Computed values

| Crystal | Symmetry | System | Method | Remark | Result | experiment |
|---|---|---|---|---|---|---|
| PdNi7 | P4/mmm | Cu substituting for Ni (site 2 of 4), 7.14% Cu | PBEsol | - | average DOS within approximately ±0.4 eV of the Fermi level 1.502 states/eV per atom; spin polarization around the Fermi energy -59.14 %; net magnetic moment of the simulation cell (spin only) 8.213 μ_B; largest atomic spin magnetic moment 0.691 μ_B | - |
| monoclinic Mg2RhAl4Ge2 | No. 12 | indium at the aluminum position, 1 out of 16 | HSE06 | - | average DOS within approximately ±0.4 eV of the Fermi level 0.183 states/eV per atom | - |
| (110) tetragonal AgZn4 surface | No. 87 | 8.7 Å slab | PBEsol | - | γ_surf 1.1 J m⁻² | - |
| CdCr2S4 | I41/amd | - | LDA | - | largest atomic spin magnetic moment 3.252 μ_B | CdCr2S4 (normal cubic spinel, Fd-3m): ordered moment 3 μB (single crystal, for Cr, 2 K, SQUID magnetometry) |
| (11-20) rhombohedral Mg2Cd3S4Se surface | No. 160 | 4.1 Å slab | PET-OMAD-S (machine-learned potential) | - | γ_surf 0.4 J m⁻² | - |
| MgAgCl3 | P21/m | (001) surface, 17.7 Å film | HSE06 | - | EA 3.4 eV | - |
| tetragonal SnO | - | antimony at the tin position, 12.5% Sb doping | rev-vdW-DF2 | - | average DOS within approximately ±0.4 eV of the Fermi level 0.143 states/eV per atom | - |
| tetragonal NbVGe2Sb2 | No. 99 | zirconium at the niobium position, 1 out of 4 | PBEsol | - | energy of substitution -0.7 eV | - |
| Sc2Co3RhSn2 | Fmmm | - | PBEsol | - | mean atomic volume 15 Å3/atom | - |
| orthorhombic Li3Ta2NbCo3Al3 | No. 44 | - | r2SCAN | - | B0 161 GPa | - |
| CdBr2 | R-3m | sheet, 2 layers | r2SCAN+D3(BJ) | - | valence band maximum below the vacuum level 7.6 eV | - |
| NbZrTi2As2 | Cmcm | - | PBEsol | - | B0 161 GPa | - |
| TiVS4 | I41md | - | MS-PBEl | doubtful: it includes the strain energy of another functional's geometry | ΔHf -0.9 eV/atom | - |
| trigonal MgCdZnSe3 | No. 156 | indium at the zinc position (site 2 of 2), 1 out of 6 | HSE06 | doubtful | net magnetic moment of the simulation cell (spin only) 0.500 μ_B; largest atomic spin magnetic moment 0.154 μ_B | - |
| monoclinic CsH2SI | No. 11 | tellurium at the iodine position, 1 out of 6 | PBEsol0 | - | calculated max. energy gap near EF 2.282 eV; calculated E_LUMO − E_HOMO 1.899 eV; net magnetic moment of the simulation cell (spin only) 1 μ_B; largest atomic spin magnetic moment 0.571 μ_B | - |
| rhombohedral NaPrS2 | No. 166 | - | r2SCAN+rVV10 | - | average DOS within approximately ±0.2 eV of the Fermi level 2.063 states/eV per atom; mean Fermi velocity ⟨vF⟩ 0.453 10⁵ m/s; spin polarization around the Fermi energy 100 %; largest atomic spin magnetic moment 1.892 μ_B | - |
| cubic TaV2Ru | No. 216 | - | PBEsol | - | C44 73.82 GPa; Poisson's ratio from the Hill-averaged bulk and shear moduli 0.330; speed of sound (longitudinal, polycrystalline) 5.694 km/s; transverse elastic wave velocity in the polycrystal 2.869 km/s; Debye temperature from elastic wave velocities 396.2 K | - |
| (11-20) rhombohedral Mg2Cd3S5 surface | No. 166 | 5.6 Å slab | HSE06 | - | calculated band gap 0.4 eV | - |
| Ba2La4As3N2 | I4/mmm | - | PET-MAD-S 1.6 (machine-learned potential) | - | mean atomic volume 28 Å3/atom | - |
| rhombohedral Y8GaP3Se4 | No. 166 | tellurium at the selenium position (site 2 of 2), 1 out of 8 | SOGGA | doubtful: it includes the strain energy of another functional's geometry | energy of substitution 1.1 eV | - |
| tetragonal Fe3Pt2Ni | No. 123 | - | PET-OMat-S (machine-learned potential) | without LO-TO splitting | ω_max(Γ) 255 1/cm | - |
| tetragonal CdZn3Se4 | No. 121 | - | r2SCAN | - | Hill shear modulus 25.66 GPa; Hill-averaged Young's modulus 67.64 GPa; C11 83.31 GPa; C12 51.48 GPa; C13 51.46 GPa; C33 82.07 GPa | - |
| tetragonal LaRhSn5 | No. 123 | indium at the tin position (11-fold site), 1 out of 20 | r2SCAN+rVV10 | doubtful: the cells may differ in a second way, such as a distortion that only some of them made, so their differences needn't come from the stated change | energy of substitution -0.4 eV | - |
| triclinic Cs6Pt3CP5 | No. 1 | two widely spaced dopants | PET-OMat-S (machine-learned potential) | - | defect–defect interaction energy (negative if attractive) -0.002 eV | - |
| tetragonal BaNi2SnSb | No. 129 | neutral missing antimony atom, 30-atom supercell | PBEsol | - | average DOS within approximately ±0.4 eV of the Fermi level 0.610 states/eV per atom | - |
| (11-20) rhombohedral Cd2Zn3S2Te3 surface | No. 160 | 4.2 Å slab | HISS | - | calculated lowest direct band-gap energy E_dir 3.454 eV | - |
| monoclinic Al2SeSTe | No. 9 | - | PBEsol | - | B0 26 GPa | - |
| Rb9BaCu2Sb4 | P1 | middle pair | HSE06 | doubtful: the moment doesn't fit the electron count, so bands are partly filled on this k-mesh | calculated max. energy gap near EF 0.930 eV; calculated E_LUMO − E_HOMO 0.000 eV; net magnetic moment of the simulation cell (spin only) 1.004 μ_B; largest atomic spin magnetic moment 0.137 μ_B | - |
| tetragonal Ta2NbO6 | No. 136 | - | WC | - | average DOS within approximately ±0.4 eV of the Fermi level 0.302 states/eV per atom | - |
| (010) monoclinic Ag2CdSiS3Se surface | No. 8 | 7.8 Å slab | r2SCAN | - | valence band maximum below the vacuum level 6.2 eV | - |
| orthorhombic Ta6W5Mo | No. 71 | neutral missing tantalum atom (next to 1 Mo and 7 W), 24-atom host supercell, chemical potentials taken from the elemental phases | r2SCAN+SOC | doubtful: it includes the strain energy of another functional's geometry | defect formation energy 5.1 eV | - |
| (101) tetragonal Y5Pd4In surface | No. 123 | 10.3 Å slab | HSE06 | - | calculated band gap 0.0 eV | - |